Simulation summary

PtFe (P4/nmm) was studied in r2SCAN meta-GGA (remark: doubtful: it relaxed to a cell whose proportions differ from the given one's by over 8%), where its magnetic moment equals 1.7 Bohr magnetons per atom. When PtFe (L1_0, P4/mmm) is measured, the saturation moment per atom is 1.7 μB (approximate value, magnetometry).
Within r2SCAN meta-GGA, AlBP2 (P3m1) (lattice parameters set to GaBP2 values) is found to have a computed energy band gap of 0.8 eV.
ordered Mg0.5Zn0.5Te (P-4m2) (-1.2% uniaxial strain parallel to [001]) was studied in HSE06 hybrid DFT, where its computed minimum direct band gap equals 2.469 eV.
Ru2HfB2 (I4/mmm) was studied in DFT-LDA, where its cell volume per atom equals 12 Å^3/atom.
CdAlSbS (R3m) was studied in DFT-LDA, where its formation energy from the elements equals -0.5 eV per atom.
Within HSE06 hybrid DFT, AgY3 (P4/mmm) is found to have a mean density of states in a window of roughly ±0.4 eV centred on EF of 1.159 states/eV per atom and a highest Γ-point phonon frequency of the simulation cell of 151.3 cm⁻¹.
Within PET-OMat-S (machine-learned potential), Zn3CaSe3Te (R3m) is found to have a formation energy from the elements of -0.9 eV per atom.
Within r2SCAN-L, Ge3HfO8 (Cmmm) is found to have a cell volume per atom of 10 Å^3/atom.
ordered CdGa0.5Al0.5 (C2/m) was studied in HSE06 hybrid DFT, where its computed energy band gap equals 0.0 eV.
Within GW (G₀W₀@HSE06), SnPbO3 (R-3) is found to have a computed energy band gap of 4.9 eV. As measured, SnPbO3 (Fd-3m) has a band gap of 2.8 eV (powder, UV-vis diffuse reflectance).
In7P2Sb5 (R3m) was studied in PET-MAD-S 1.6+D3(BJ) (machine-learned potential), where its cell volume per atom equals 32 Å^3/atom.
Within r2SCAN+D3(BJ), TiTe2 (R3m) is found to have a cell volume per atom of 28 Å^3/atom. As measured, TiTe2 (P-3m1) has a volume of 26.76 Å³/atom (diffraction).
Within DFT (PBEsol), Pt3Zn2Sb (P-3m1) is found to have a ρλ figure of merit for basal-plane transport of 12.25 10⁻¹⁶ Ω m², a ρλ along the c-axis of 13.01 10⁻¹⁶ Ω m², a Hill-averaged Poisson ratio of 0.390, a longitudinal acoustic velocity (polycrystalline average) of 3.630 km/s, a polycrystalline transverse sound velocity of 1.545 km/s and an elastic-constant Debye temperature TD of 206.4 K.
Within AM05, Ag4RuTi3 (P4/mmm) is found to have a magnetic moment of 0.1 Bohr magnetons per atom.
AuB4 (R-3m) was studied in HISS+SOC, where its cell volume per atom equals 9 Å^3/atom.
Al3Co2Cu (P4/mmm) was studied in HISS, where its elastic tensor component C33 equals 217.0 GPa, its elastic tensor component C44 equals 143.7 GPa, its Hill-averaged Poisson ratio equals 0.223, its longitudinal acoustic velocity (polycrystalline average) equals 7.214 km/s, its polycrystalline transverse sound velocity equals 4.308 km/s and its elastic-constant Debye temperature TD equals 626.8 K.
InLaCN2O2 (P3m1) (lattice parameters set to LaYCN2O2 values) was studied in r2SCAN meta-GGA, where its static k value equals 25.
Within vdW-DF-cx, RbBrF2 (R-3m) (remark: without LO-TO splitting) is found to have a highest optical phonon frequency at Γ of 457 cm⁻¹.
ordered CdCuSi0.5Ge0.5 (P-6m2) was studied in HSE06 hybrid DFT, where its elastic tensor component C33 equals 91.69 GPa, its elastic tensor component C44 equals 10.78 GPa and its Hill-averaged Poisson ratio equals 0.365.
Within r2SCAN meta-GGA, AgVZr (P4/nmm) (at p = 5 GPa) is found to have an a-axis lattice constant of 3.051 Å, a length of lattice vector c of 11.04 Å, a density ρ of 8.077 g/cc, a mean nearest-neighbour (NN) spacing of 2.724 Å, a shortest Zr nearest-neighbour distance of 2.841 Å and a maximum distance from Zr to its first-shell neighbors of 3.114 Å.
SiSbH (R3m) was studied in OFR2 (remark: doubtful: it includes the strain energy of another functional's geometry), where its formation energy from the elements equals 0.2 eV per atom.
Ta2Hf5 (I4/mmm) was studied in r2SCAN meta-GGA, where its density ρ equals 14.04 g/cc, its mean nearest-neighbour (NN) spacing equals 2.988 Å, its a-axis lattice constant equals 3.302 Å, its length of lattice vector c equals 27.20 Å and its mean distance between the hafnium site and the 8 closest atoms equals 3.111 Å.
ordered Mo0.75W0.25O3 (P1) was studied in HSE06 hybrid DFT, where its computed minimum direct band gap equals 2.855 eV.
K2V2Br5Cl (Amm2) (on the lattice of Rb2V2Br5Cl) was studied in vdW-DF2, where its largest on-site spin moment equals 2.628 μB.